1. Ag8Ni (space group I4/mmm), +1.5% biaxial strain in the (001) plane: HSE12 theoretical E_g 0.00 eV
2. dimercury difluoride (space group I4/mmm), at 1.5 GPa: r2SCAN+D3(BJ) (remark: without LO-TO splitting) highest-frequency Γ mode without LO–TO splitting 334 cm^-1
3. Au3InBi (space group P3m1), +3% biaxial strain in the (0001) plane: r2SCAN ε_⊥ (normal to the (0001) plane) -3.558 %
4. FeLaPdSb2 (space group P4/nmm): SevenNet-0 (machine-learned potential) (remark: without LO-TO splitting) highest-frequency Γ mode without LO–TO splitting 252 cm^-1
5. MgZn3S4 (space group P-43m): GW (G₀W₀@HSE06) theoretical E_g 4.11 eV; vs observed: Zn0.75Mg0.25S (alloy, P63mc): band gap = 3.95 eV (film, 300 K, optical transmission)
6. D019 Fe3Ge: PBEsol net magnetization 1.54 μB per atom; vs observed: saturation moment per atom = 1.43 μB (Ni3Sn type)
7. Mg8TiSi3O16 (space group Pm): HSE06+BSE binding energy of the first direct exciton 2.126 eV, reflectivity at 589 nm 7.746 %, real part of the complex refractive index at 589 nm 1.771
8. ordered Ge0.2Si0.8C (space group P3m1): PBEsol cell volume per atom 10.6 A^3/atom
9. MgV2O4 (space group I41/amd): PBEsol net magnetization 0.00 μB per atom
10. GaNaTe2 (space group P-4m2), +1% (001) biaxial strain: HSE06 cell volume per atom 34.7 A^3/atom
11. Al5AsGaP5 (space group P3m1), -2.4% (0001) biaxial strain: MS2 theoretical E_g 1.30 eV
12. Cd3Pb2SSe3Te (space group Cm): PBEsol cell volume per atom 31.8 A^3/atom